Computed values

Q: What does r2SCAN give for H4PbNCl3 in R3 (at 8 GPa) (remark: without LO-TO splitting)?
A: The highest zone-center phonon is 3455 cm⁻¹.

Q: What does PBEsol give for AuRh5 in P4/mmm (remark: without LO-TO splitting)?
A: The highest zone-center phonon is 241 cm⁻¹.

Q: What does rVV10 give for SnZrS2Te2 in P3m1 (+1.5% uniaxial strain along [11-20], other dimensions held) (remark: without LO-TO splitting)?
A: The highest zone-center phonon is 277 cm⁻¹.

Task: estimate the rVV10 result for CoC2N2S2 in C2/m (at 2 GPa) (remark: doubtful; without LO-TO splitting).
Answer: highest zone-center phonon 2120 cm⁻¹

Task: estimate the HSE12s+SOC result for In3Ti4 in P6/mmm (remark: without LO-TO splitting).
Answer: highest zone-center phonon 284 cm⁻¹

Q: What does PBEsol give for Al5N2P3 in R3m (-1.6% uniaxial strain along [11-20]) (remark: without LO-TO splitting)?
A: The highest zone-center phonon is 695 cm⁻¹.

Q: What does PET-MAD-S 1.6+D3(BJ) (machine-learned potential) give for BiSeBr in P63mc (+0.75% biaxial strain in the (0001) plane) (remark: without LO-TO splitting)?
A: The highest zone-center phonon is 186 cm⁻¹.
As measured, BiSeBr (Pnma) has a highest zone-centre phonon of 180 cm⁻¹ (film, Raman).

Q: What does PET-MAD-S 1.6 (machine-learned potential) give for Al8La3Sr in P3m1 (remark: without LO-TO splitting)?
A: The highest zone-center phonon is 245 cm⁻¹.

Q: What does PBEsol give for PbCoTi2 in F-43m (remark: without LO-TO splitting)?
A: The highest zone-center phonon is 250 cm⁻¹.

Q: What does HSE06 give for PdTa in P4/nmm (+1.6% uniaxial strain along [100], other dimensions held) (remark: without LO-TO splitting)?
A: The highest zone-center phonon is 199 cm⁻¹.

Q: What does HSE06 give for Mg4Te3O in P-43m (remark: without LO-TO splitting)?
A: The highest zone-center phonon is 390 cm⁻¹.

Task: estimate the SevenNet-l3i5 (machine-learned potential) result for CuZrSc4 in P4/mmm (remark: without LO-TO splitting).
Answer: highest zone-center phonon 180 cm⁻¹

Q: What does r2SCAN give for Sr2OPo in P4/nmm (remark: without LO-TO splitting)?
A: The highest zone-center phonon is 383 cm⁻¹.

Task: estimate the PBEsol result for ZnLiCsF6 in P312 (on the lattice of CsLiHgF6) (remark: without LO-TO splitting).
Answer: highest zone-center phonon 438 cm⁻¹

Task: estimate the PET-OMAD-S (machine-learned potential) result for Pt2Mo-type MoNi2 in Immm (-1.5% biaxial strain in the (001) plane) (remark: without LO-TO splitting).
Answer: highest zone-center phonon 265 cm⁻¹

Q: What does r2SCAN give for SnMn in P213 (remark: without LO-TO splitting)?
A: The highest zone-center phonon is 187 cm⁻¹.

Q: What does rVV10 give for VSn2Se4Te2 in C2/m (on the lattice of VPt2Se4Te2) (remark: without LO-TO splitting)?
A: The highest zone-center phonon is 240 cm⁻¹.

Task: estimate the PET-OMat-S (machine-learned potential) result for CaZn5P4 in P-3m1 (remark: without LO-TO splitting).
Answer: highest zone-center phonon 283 cm⁻¹

Task: estimate the r2SCAN result for Mg2TiO4 (dimagnesium titanate) in Imma (remark: without LO-TO splitting).
Answer: highest zone-center phonon 815 cm⁻¹
When Mg2TiO4 (alloy, Fd-3m) is measured, the highest zone-centre phonon is 728 cm⁻¹ (Raman spectroscopy).

Task: estimate the PBEsol result for LiFeF6 in R-3 (remark: without LO-TO splitting).
Answer: highest zone-center phonon 663 cm⁻¹

Q: What does PBEsol give for Ni5Pt in P-6m2 (-0.75% biaxial strain in the (0001) plane) (remark: without LO-TO splitting)?
A: The highest zone-center phonon is 296 cm⁻¹.

Task: estimate the BEEF-vdW result for H2Hg2O3 in P-3m1 (remark: without LO-TO splitting).
Answer: highest zone-center phonon 3726 cm⁻¹

Task: estimate the GFN1-xTB (tight binding) result for Pb3HgSe3Te in R3m (at 6 GPa) (remark: without LO-TO splitting).
Answer: highest zone-center phonon 166 cm⁻¹

Q: What does HSE06 give for ZnBeGe2As4 in I-4 (-1% uniaxial strain along [110]) (remark: without LO-TO splitting)?
A: The highest zone-center phonon is 522 cm⁻¹.

Task: estimate the r2SCAN result for AlZn2Ta in P4/mmm (remark: without LO-TO splitting).
Answer: highest zone-center phonon 330 cm⁻¹

Q: What does PBEsol give for Sn3AgAu4 in Pmm2 (remark: without LO-TO splitting)?
A: The highest zone-center phonon is 176 cm⁻¹.

Q: What does rVV10 give for SrIn2Cl2Br2 in C2/m (remark: without LO-TO splitting)?
A: The highest zone-center phonon is 202 cm⁻¹.

Task: estimate the PBEsol result for InSc3N4 in Pm-3m (at 6 GPa) (remark: without LO-TO splitting).
Answer: highest zone-center phonon 552 cm⁻¹

Task: estimate the r²SCAN+D4 result for Cd2Hg2ZnS5 in R3m (remark: without LO-TO splitting).
Answer: highest zone-center phonon 328 cm⁻¹

Q: What does r2SCAN give for NaK2H2F in Cm (-2.4% biaxial strain in the (001) plane) (remark: without LO-TO splitting)?
A: The highest zone-center phonon is 931 cm⁻¹.

Q: What does PET-OMat-S (machine-learned potential) give for Al2PbMn in I4/mmm (remark: without LO-TO splitting)?
A: The highest zone-center phonon is 227 cm⁻¹.

Q: What does PET-OMAD-S (machine-learned potential) give for CuAl2-type Zr2Rh (remark: without LO-TO splitting)?
A: The highest zone-center phonon is 201 cm⁻¹.